Computed values

According to EV93, the (100) N4 Ti3 Zr1 surface in No. 139 (film 6.5 angstroms in thickness) has a near-Fermi-level density of states (DOS, window half-width ≈ 0.2 eV) of 0.409 states/eV per atom. At the r2SCAN meta-GGA level, a neutral Ag-on-Zn antisite defect in Ag3 Ga1 Mg1 Zn1 in No. 11 (36 atoms/cell) shows an average nearest-neighbor outward relaxation at the defect site of 0.027 angstrom and a displacement d_max of the most displaced host atom of 0.086 angstrom. According to HISS+SOC, ZrSn2S6 in P-31m has an electron band mass of 0.52 mₑ. According to DFT (PBEsol), As4 Si1 Sn1 Zn2 in No. 121 (remark: doubtful: the gap is so narrow that the bands may be crossed or inverted) has a calculated bandgap energy of 0.03 eV. According to r2SCAN meta-GGA, Bi2 Ga1 Si1 Sn2 in No. 6 has an incompressibility of 27 GPa. According to SOGGA, a neutral Ta monovacancy in Nb1 Ta1 W2 in No. 47 (32-atom supercell, elemental reference states) (remark: doubtful: it includes the strain energy of another functional's geometry) has a formation energy E_f of 4.32 eV. According to N12-SX, the (001) Ir1 Sb2 surface in No. 14 (film 6.1 angstroms in thickness) has a calculated bandgap energy of 0.00 eV. In the lab, bulk Ir1 Sb2 (P21/c) shows a band gap of 0.98 eV (polycrystal, from high-temperature transport measurements). At the HSE06 hybrid DFT level, the (100) F1 H2 K3 surface in No. 71 (film 7.7 angstroms in thickness) shows a calculated minimum direct energy gap of 3.737 eV. According to HSE06+D3(BJ), a two-dimensional (2D) nanosheet of Pt3 S5 Se5 Ti2 in No. 8 (2L) (remark: doubtful: this k-mesh is coarse for a metal) has an electron affinity χ of 5.43 eV. According to PBEsol+D3(BJ), the (100) As1 Ba2 Bi1 Cd1 surface in No. 36 (film 4.7 angstroms in thickness) has an IP of 2.46 eV. At the HSE06 hybrid DFT level, Si at the Ga position (site 4 of 4) in As1 Ga6 Sb5 in No. 146 (substituted fraction x = 1/12) (remark: doubtful: it includes the strain energy of another functional's geometry) shows a substitutional energy of 1.60 eV. According to r2SCAN meta-GGA, Mn at the Co position in Co1 Ir1 Mo2 in No. 123 (substituted fraction x = 1/8) has a substitutional energy of 0.40 eV. According to mBEEF, a neutral Si vacancy (next to 1 Ge and 3 Si) in GeSi3 in Pmmn (32-atom cell, Si-rich) (remark: doubtful: it includes the strain energy of another functional's geometry) has a formation energy E_f of 4.43 eV. According to HSE06+D3(BJ), Cl substituting for Se (site 4 of 4) in In3GaTe2Se2 in P3m1 (1 in 12) has a calculated max. energy gap near E_F of 0.361 eV and a calculated HOMO-LUMO gap of 0.000 eV. At the r2SCAN meta-GGA level, a (110) surface slab of Pt3 Ru1 (slab thickness ca. 10 Å, Miller indices {100} in the underlying cubic lattice, Ni substitution at the outermost Pt positions) (remark: doubtful) shows a net magnetic moment μ of 0.60 μB/atom. At the DFT-LDA level, the (100) surface of IrRh3 in I4/mmm (7.6 Å film) shows a near-Fermi-level density of states (DOS, window half-width ≈ 0.2 eV) of 1.844 states/eV per atom.